Q: What does DFT-PBEsol give for K2PtF6 (P-3m1, trigonal)?
A: The mean atomic volume is 14.8 Å^3/atom.
Experiment gives it a volume of 14.81 Å³/atom (diffraction).

Task: estimate the DFT-PBEsol result for antifluorite Mg2Sn (Fm-3m) (at 4 GPa).
Answer: mean atomic volume 23.7 Å^3/atom
In the lab, Mg2Sn (Fm-3m) at ambient pressure shows a volume of 25.80 Å³/atom (diffraction).